Simulation summary

We ran r²SCAN on ThIrSi (space group I41md) and found that its mean atomic volume is 21.0 Å^3/atom.

We ran r2SCAN+U on Tl$_{2}$CoF$_{5}$ (space group P4/mmm, #123) and found that its mean atomic volume is 18.6 Å^3/atom.

When GdNi$_{5}$H$_{3}$ (space group P31m, #157) is calculated with r²SCAN, the mean atomic volume is 10.0 Å^3/atom.

When CuSbSe$_{2}$ (space group P$\bar{3}$m1, #164) is calculated with r2SCAN+rVV10, the mean atomic volume is 21.4 Å^3/atom.

When Nb$_{3}$Co (space group Pm$\bar{3}$n, #223) is calculated with r²SCAN, the mean atomic volume is 16.3 Å^3/atom.

When W$_{2}$Co$_{5}$Al$_{3}$ (space group R$\bar{3}$m, #166) is calculated with r²SCAN, the mean atomic volume is 12.4 Å^3/atom.

We ran GGA-PBE on CrPt6Ga (space group Fm-3m) and found that its mean atomic volume is 15.2 Å^3/atom.

We ran r²SCAN on Rb2MgVCl6 (space group Pmma) and found that its mean atomic volume is 26.3 Å^3/atom.

We ran HSEsol on NaY$_{2}$InS$_{4}$ (space group P2/m, #10) and found that its mean atomic volume is 23.8 Å^3/atom.

In the lab, Mg2B2O5 (P-1) shows a volume of 9.57 Å³/atom (diffraction). When Mg2B2O5 (space group P-1) is calculated with r2SCAN+rVV10, the mean atomic volume is 9.4 Å^3/atom.

We ran r²SCAN on ordered CdCr$_{2}$Se$_{0.5}$S$_{3.5}$ (space group R3m, #160) and found that its mean atomic volume is 19.8 Å^3/atom.

We ran GGA-PBE on BeHF$_{3}$ (space group Pnma, #62) and found that its mean atomic volume is 9.6 Å^3/atom.

As measured, VO2 (P21/c) has a volume of 9.79 Å³/atom (diffraction). We ran r2SCAN+U on VO$_{2}$ (space group I4/mmm, #139) and found that its mean atomic volume is 18.6 Å^3/atom.

We ran optB88-vdW on Li2TcI6 (space group C2/m) and found that its mean atomic volume is 33.0 Å^3/atom.

In the lab, SrLuCuS3 (Cmcm) shows a volume of 21.15 Å³/atom (298 K, diffraction). When SrLuCuS$_{3}$ (space group Cmcm, #63) is calculated with GGA-PBE, the mean atomic volume is 21.4 Å^3/atom.

When CaGeF$_{6}$ (space group Pna2$_{1}$, #33) is calculated with r²SCAN, the mean atomic volume is 14.0 Å^3/atom.

Measurements on PbSe (Fm-3m) find a volume of 28.45 Å³/atom (120 K, diffraction). We ran GGA-PBE on PbSe (space group R$\bar{3}$, #148) and found that its mean atomic volume is 34.2 Å^3/atom.

When InRhS$_{3}$ (space group R$\bar{3}$, #148) is calculated with r2SCANh, the mean atomic volume is 19.1 Å^3/atom.

In experiments on NdRh2Si2 (I4/mmm), the volume is 16.59 Å³/atom (diffraction). When neodymium rhodium silicide (NdRh2Si2) (space group #139) is calculated with r²SCAN, the mean atomic volume is 17.0 Å^3/atom.

We ran r2SCAN+rVV10 on BiUTe (space group I4/mmm) and found that its mean atomic volume is 30.6 Å^3/atom.

We ran r²SCAN on LiGaSiTe$_{4}$ (space group I$\bar{4}$, #82) and found that its mean atomic volume is 31.0 Å^3/atom.

We ran r2SCAN+U on CoNbF6 (space group P-1) and found that its mean atomic volume is 13.8 Å^3/atom.

We ran r2SCAN+rVV10 on Li$_{2}$HfTeO$_{6}$ (space group R3, #146) and found that its mean atomic volume is 11.2 Å^3/atom.

We ran GGA-PBE on V$_{7}$B$_{10}$P$_{2}$ (space group P$\bar{6}$m2, #187) and found that its mean atomic volume is 8.9 Å^3/atom.